Simulation summary

Experimentally, unstrained InP (F-43m) has a volume of 25.03 Å³/atom (diffraction). Calculations on zinc-blende indium monophosphide (uniaxially strained by -1.5% along [001]) with PBE+D3 yield an atomic volume of 26.2 Å³ per atom. In the lab, Si2N2O (Cmc21) at ambient pressure shows a volume of 11.82 Å³/atom (diffraction). Calculations on Si2N2O [Cmc21] (at 1.5 GPa) with AM05 yield an atomic volume of 11.7 Å³ per atom. In the lab, Ta2C (P-3m1) shows a volume of 13.77 Å³/atom (293 K, diffraction). With revPBE, we obtain for alpha-ditantalum carbide [P3̄m1, no. 164] an atomic volume of 14.1 Å³ per atom. In experiments on BaCO3 (Pnma), the volume is 15.23 Å³/atom (diffraction). Calculations on barium carbonate (BaCO₃) [R3m, no. 160] with DFT-PBE yield an atomic volume of 15.7 Å³ per atom. In the lab, LiGaO2 (Pna21) shows a volume of 10.75 Å³/atom (diffraction). Calculations on lithium metagallate (LiGaO₂) [I4₁/amd, no. 141] with WC yield an atomic volume of 8.9 Å³ per atom. With DFT-PBEsol, we obtain for zinc silicon nitride (ZnSiN₂) [P3m1, no. 156] an atomic volume of 10.4 Å³ per atom. As measured, CuGaO2 (R-3m) has a volume of 11.32 Å³/atom (diffraction). With WC, we obtain for 2H delafossite copper(I) gallium oxide an atomic volume of 11.2 Å³ per atom. Calculations on the Pt-Al compound PtAl₅ [P4/mmm, no. 123] with SevenNet-l3i5 (machine-learned potential) yield an atomic volume of 15.8 Å³ per atom. Measurements on ZrB2 (P6/mmm) find a volume of 10.18 Å³/atom (diffraction). Calculations on AlB2-type zirconium boride with DFT-PBEsol yield an atomic volume of 10.1 Å³ per atom. When Cs2WCl6 (Fm-3m) is measured, the volume is 29.87 Å³/atom (293 K, diffraction). With DFT-r2SCAN, we obtain for vacancy-ordered double perovskite Cs2WCl6 [Fm-3m] an atomic volume of 30.3 Å³ per atom. Measurements on MgPd (Pm-3m) find a volume of 15.78 Å³/atom (diffraction). Calculations on CsCl-type MgPd with optB88-vdW yield an atomic volume of 16.3 Å³ per atom. Experimentally, unstrained CdH2O2 (Cm) has a volume of 9.85 Å³/atom (diffraction). Calculations on β-CdH₂O₂ ((0001) biaxial strain, ε = +1%) with PBE+D3(BJ) yield an atomic volume of 10.0 Å³ per atom. Calculations on B2 RhAl [Pm-3m] with DFT-PBEsol yield an atomic volume of 13.1 Å³ per atom. In the lab, unstrained SiC (F-43m) shows a volume of 10.35 Å³/atom (diffraction). With DFT-PBE, we obtain for 3C-carborundum [F4̄3m, no. 216] (uniaxially strained by -1.2% along [110]) an atomic volume of 10.4 Å³ per atom. In experiments on AsNbSi (P4/nmm) at ambient pressure, the volume is 16.04 Å³/atom (diffraction). With DFT-PBE, we obtain for AsNbSi [P4/nmm, no. 129] (6 GPa) an atomic volume of 15.7 Å³ per atom. Measurements on BAs (F-43m) at ambient pressure find a volume of 13.63 Å³/atom (diffraction). Calculations on cubic boron monoarsenide (12 GPa) with PET-OMat-S (machine-learned potential) yield an atomic volume of 12.9 Å³ per atom.